Formula & Space group & Case & expt. & Method & Atomic volume [Å³/atom] \\
\hline
Se & C2/c & - & Se (P21/c): volume = 28.47 Å³/atom (173 K, diffraction) & rev-vdW-DF2 & 28.5 \\
Pd2B & #140 & - & Pd2B (Pnnm): volume = 12.47 Å³/atom (diffraction) & HSE06 & 11.7 \\
BiF4 & #1 & - & - & r2SCAN+D3(BJ) & 14.3 \\
CdClI & Cm & Cm order with 50% unlike pairs & - & rev-vdW-DF2 & 30.3 \\
Au2Cu & Fmmm & I4mm order & - & EAM (force field) & 14.9 \\
MoFe3 & #59 & - & - & PBEsol & 11.2 \\
C15 CaPt2 & #227 & - & - & MACE-MPA-0 (machine-learned potential) & 19.0 \\
RbV2S2O & #123 & - & - & HSE06 & 19.0 \\